Simulation summary

C<sub>2</sub>H<sub>6</sub>O<sub>2</sub>Se (P-1, No. 2) by r²SCAN+D4 -> density 2.19 g/cm³, energy above competing phases 324 meV/atom
BeAl<sub>2</sub>O<sub>4</sub> (Fd-3m, No. 227) by DFT-PBE -> net magnetic moment 0.00 μB/atom
VO (Pm-3m, No. 221) by r²SCAN+U+rVV10 -> net magnetic moment 0.00 μB/atom
Li2ZnO2 (Pbcn) by DFT-r2SCAN -> density 3.91 g/cm³, energy above competing phases 69 meV/atom, cohesive energy 3.86 eV/atom
CuCo<sub>2</sub>O<sub>4</sub> (I4<sub>1</sub>/amd, No. 141) by a Pourbaix diagram (r²SCAN+U, with tabulated energies of ions and oxides) -> largest share of its atoms other than O and H that dissolve or leave as gas at pH 14 from 0.6 to 1.5 V 33 %, volume of the solids with oxygen that it turns into where it is least stable at pH 14 from 0.6 to 1.5 V, over its own 0.6, largest driving force to decompose in water at pH 14 from 0.6 to 1.5 V 0.08 eV per atom
pyrite-type SiP2 (Pa-3) by DFT-PBE -> density 3.16 g/cm³, energy above competing phases 11 meV/atom, cohesive energy 3.98 eV/atom, states at Fermi level 0.14 per eV per atom
Ba<sub>3</sub>In<sub>2</sub>S<sub>5</sub>Cl<sub>2</sub> (I4/mmm, No. 139) by DFT-HSE06 -> calculated least direct gap 0.90 eV
Rb<sub>3</sub>CrI<sub>5</sub>Cl (Pm, No. 6) by r²SCAN+rVV10 -> largest atomic moment 2.84 μB, magnetisation 0.00 T, lead of parallel spins over the best other order -17 meV per magnetic atom